| Compound | Symmetry | Case | observed | Theory | Remark | Highest zone-center phonon frequency [cm⁻¹] |
|---|---|---|---|---|---|---|
| SiGe | R-3m | +2% biaxial strain in the (10-10) plane | Si0.5Ge0.5 (diamond-type random alloy, Fd-3m): highest zone-centre phonon = 490 cm⁻¹ (film, 300 K, Raman scattering) | LDA | without LO-TO splitting | 476 |